First-principles data

| Crystal | Symmetry | System | Method | Remark | Result | measured |
|---|---|---|---|---|---|---|
| cubic hafnium monoboride (HfB) | Fm-3m, cubic | with the lattice vectors of HfC | optB88-vdW | doubtful | elastic stiffness constant C44 67.90 GPa | - |
| orthorhombic ordered Zr0.125Hf0.875Si | Pmmm, orthorhombic | with the lattice vectors of ZrTi7Si8 | DFT-r2SCAN | - | density of states N(E) averaged over approximately E_F ± 0.4 eV 0.364 states/eV per atom | - |
| orthorhombic Au2SnTe3 | Imm2, orthorhombic | - | DFT-PBE | - | density of states N(E) averaged over approximately E_F ± 0.2 eV 0.241 states/eV per atom | - |
| 27R-SiC | R3m | +0.8% uniaxial strain along [11-20] | DFT-PBEsol | - | cell parameter a 3.080 angstrom; c lattice constant 67.94 angstrom; volumetric mass density 3.205 g/cm3; mean nearest-neighbour (NN) spacing 1.885 angstrom; shortest bond length from C to its first coordination sphere 1.884 angstrom; maximum distance from C to its first-shell neighbors 1.895 angstrom | unstrained SiC (27R, R3m): a = 3.073, c = 67.86 Å, density 3.21 g/cm³ |
| Cd4Se3Te | Cm | - | DFT (LDA) | - | average volume per atom 28.7 Å³/atom | - |
| tetragonal AgIn2N | P4/mmm, tetragonal | - | DFT-PBE | - | electronic DOS g(E_F) 0.389 states/eV per atom; average Fermi velocity 3.815 10⁵ m/s | - |
| triclinic PbFeMoO5 | P-1, triclinic | - | PBE+U | - | average volume per atom 18.2 Å³/atom | - |
| hexagonal Pt2Al3 | P6_3/mmc, hexagonal | - | PET-OMat-S (machine-learned potential) | - | average volume per atom 17.4 Å³/atom | - |
| orthorhombic AgTlTe | Pnma, orthorhombic | - | DFT-PBEsol | - | lowest zone-center optical phonon frequency (negative if imaginary) 24.45 cm^-1 | - |
| monoclinic magnesium metavanadate (MgV2O6) | C2/m, monoclinic | - | PET-MAD-S 1.6 (machine-learned potential) | - | average volume per atom 13.3 Å³/atom | volume 11.28 Å³/atom (diffraction) |
| MnP-type nickel monosilicide | Pnma, orthorhombic | biaxial ε_∥ = -0.5%, (100) plane | DFT-PBE | - | average volume per atom 12.1 Å³/atom | unstrained NiSi (Pnma): volume 12.10 Å³/atom (diffraction) |
| monoclinic Cd2Al3GaS8 | C2, monoclinic | (010) in-plane biaxial strain of +4.5%, no out-of-plane cell relaxation | revPBE | - | calculated direct band gap 2.248 eV | - |
| trigonal FePtNi | P3m1, trigonal | - | EAM (force field) | - | average volume per atom 12.1 Å³/atom | - |
| ZrRuPtSi2 | I-4m2 | - | SCAN | - | average volume per atom 15.3 Å³/atom | - |
| rhombohedral BiAlO3 | R-3, rhombohedral | - | DFT-PBE | - | volumetric mass density 5.888 g/cm3; mean nearest-neighbour (NN) spacing 1.955 angstrom; cell parameter a 5.045 angstrom; c lattice constant 21.80 angstrom; mean bond length between the Bi site and its 6 nearest neighbours 2.725 angstrom | BiAlO3 (perovskite, R3c): density 8.201 g/cm³ (from unit-cell volume) |
| Sn7Si3 | Imm2 | +2% biaxial strain in the (001) plane, other dimensions held | r²SCAN+SOC | - | density of states N(E) averaged over approximately E_F ± 0.2 eV 0.493 states/eV per atom | - |
| rhombohedral MnAu | R-3m, rhombohedral | - | DFT-PBEsol | not the ground state | volumetric mass density 13.01 g/cm3; mean nearest-neighbour (NN) spacing 2.735 angstrom; cell parameter a 2.943 angstrom; c lattice constant 12.86 angstrom; mean bond length between the Au site and its 12 nearest neighbours 2.839 angstrom | - |
| tetragonal Cd4CF4 | I4/mmm, tetragonal | - | DFT-PBE | - | formation energy per atom -1.16 eV/atom | - |
| Bi2S3 | - | sheet | HSE06@PBE | - | E_vac − E_VBM 6.86 eV | - |
| xenotime-type scandium(III) phosphate | - | biaxial ε_∥ = +0.5%, (001) plane | DFT-PBEsol | - | calculated direct band gap 4.903 eV | - |
| orthorhombic TiVO4 | Pmn2_1, orthorhombic | - | PET-OMat-S (machine-learned potential) | - | energy relative to the Cm phase 16.43 meV/atom | - |
| D022 niobium trialuminide | - | +3.6% strain along [001], no Poisson relaxation | PW91 | - | density of states N(E) averaged over approximately E_F ± 0.2 eV 0.150 states/eV per atom; energy relative to the unstrained structure 16.21 meV/atom; uniaxial stress σ (positive in tension) 8.649 GPa | - |
| orthorhombic LuCrB4 | Pbam, orthorhombic | - | DFT-PBE | - | average volume per atom 9.4 Å³/atom | - |
| In4GaYN6 | Cm | - | DFT-PBEsol | - | average electron effective mass 0.11 mₑ | - |
| tetragonal Sr2TiMnO6 | P4/mmm, tetragonal | +2% axial strain in the [100] direction | DFT-PBE | not the ground state; doubtful | density of states N(E) averaged over approximately E_F ± 0.2 eV 0.064 states/eV per atom; spin polarization ratio near the Fermi energy 98.88 % | - |
| TiSi | Cmmm | - | LAK | - | density of states N(E) averaged over approximately E_F ± 0.2 eV 0.534 states/eV per atom; average Fermi velocity 4.883 10⁵ m/s | - |
| cubic mercuric phosphide (Hg3P2) | Ia-3, cubic | - | DFT-r2SCAN | - | calculated band gap 0.00 eV | - |
| orthorhombic copper iron tin sulphide (Cu2FeSnS4) | Fmm2, orthorhombic | (100) in-plane biaxial strain of +4.5%, no out-of-plane cell relaxation | PET-OMat-S (machine-learned potential) | - | energy relative to the unstrained structure 35.11 meV/atom; half-trace of the in-plane stress tensor (compression negative) 5.655 GPa | - |
| trigonal HgMnTe2 | P-3m1, trigonal | - | WC | - | density of states N(E) averaged over approximately E_F ± 0.2 eV 0.493 states/eV per atom; average Fermi velocity 3.666 10⁵ m/s; spin polarization ratio near the Fermi energy -24.75 %; largest local spin magnetic moment μ_spin 2.590 Bohr magnetons | - |
| BaCa2PbS | P4/mmm | - | WC | - | B_0 37 GPa | - |
| monoclinic bismuth orthotantalate (BiTaO4) | C2/c, monoclinic | - | PW91 | - | calculated band gap 3.05 eV | BiTaO4 (P-1): band gap 3.06 eV (powder, UV-vis diffuse reflectance) |
| cubic SrBaRu2O6 | Fm-3m, cubic | - | DFT-PBE | - | volumetric mass density 6.756 g/cm3; mean nearest-neighbour (NN) spacing 2.169 angstrom; cell parameter a 8.012 angstrom; mean bond length between the Ba site and its 12 nearest neighbours 2.833 angstrom | - |